Computed values

W2Co2BP (space group Pmn21) was studied in TPSS, where its average DOS within approximately ±0.4 eV of the Fermi level equals 0.615 states/eV per atom. Within MACE-MPA-0 (machine-learned potential), the neutral Vac(Zr) defect in ordered Hf0.5Zr0.5O2 (space group P-4m2) (48-atom cell, from the pure elements) is found to have a defect formation energy of 15.1 eV. Within WC, the neutral Pb(Si) defect (site 5 of 5) in PbSi5C6 (space group P3m1) (36-atom cell, from the pure elements) (remark: doubtful: it includes the strain energy of another functional's geometry) is found to have a defect formation energy of 3.7 eV. Within r²SCAN, the neutral H(i) defect in ScZnSi (space group P-6m2) (36-atom cell) is found to have an average DOS within approximately ±0.4 eV of the Fermi level of 0.383 states/eV per atom. PtCu3 (space group P2/m) was studied in LDA, where its average volume per atom equals 12 Å³/atom. As measured, PbHfO3 (Pbam) has a band gap of 3.4 eV (perovskite, optical measurement). Within r2SCAN+rVV10, lead hafnate (space group Pbam) is found to have a theoretical maximum bandgap in the neighbourhood of the Fermi energy of 3.125 eV and a theoretical E_gap (HOMO-LUMO) of 3.125 eV. Within PET-OMAD-S (machine-learned potential), a (010) slab of GaAlNP (space group Cm) (5.2 Å film) is found to have a surface energy of 1.0 J/m2. When the (110) surface of AlSb (F-43m) is measured, the ionisation energy is 5.15 eV (single crystal, (110) face, photoelectric threshold). Within PBE+D3(BJ), a (110) slab of aluminum antimonide (space group F-43m) (8.7 Å film) is found to have an ionization potential of 4.7 eV. In3GaAlPAs4 (space group Cm) was studied in PET-OMat-S (machine-learned potential), where its speed of sound (longitudinal, polycrystalline) equals 4.454 km s⁻¹, its transverse elastic wave velocity in the polycrystal equals 2.511 km s⁻¹ and its ΘD (elastic) equals 279.2 K. The neutral Al(Cu) defect in Pt2CuAl (space group P4/mmm) (32-atom cell) was studied in GGA-PBE, where its average DOS within approximately ±0.4 eV of the Fermi level equals 0.215 states/eV per atom. In the lab, CrCl3 (R-3) shows an ordered moment of 2.86 μB (single crystal, for Cr, 5.5 K, single-crystal neutron diffraction). rhombohedral chromium(III) chloride was studied in PBE+D2, where its maximum atom-resolved spin moment equals 2.660 μ_B. The neutral Sn(i) defect in Mg2SnGeO6 (space group R3) (40-atom cell) was studied in GGA-PBEsol, where its theoretical maximum bandgap in the neighbourhood of the Fermi energy equals 1.722 eV and its theoretical E_gap (HOMO-LUMO) equals 1.722 eV. Sn2Si3CGe4 (space group Imm2) was studied in GGA-PBE, where its average DOS within approximately ±0.4 eV of the Fermi level equals 0.143 states/eV per atom. Experiment gives bulk C (diamond, Fd-3m) a smallest direct gap of 7.2 eV (298 K). A (111) slab of carbon (space group Fd-3m) (14.4 Å film, hydrogen-capped) was studied in GGA-PBEsol (remark: doubtful), where its theoretical minimum direct band gap equals 4.384 eV. Within r2SCANh, Hg substituting for Ga (site 1 of 4) in In3Ga4AlSe8 (space group P3m1) (25% Hg) (remark: doubtful) is found to have a net spin magnetic moment per cell of 0.200 μ_B and a maximum atom-resolved spin moment of 0.139 μ_B. CoNiGeSi (space group Pmc21) was studied in PET-OMat-S (machine-learned potential), where its lowest q = 0 optical phonon frequency ν_opt (minus sign if imaginary) equals 127.3 1/cm.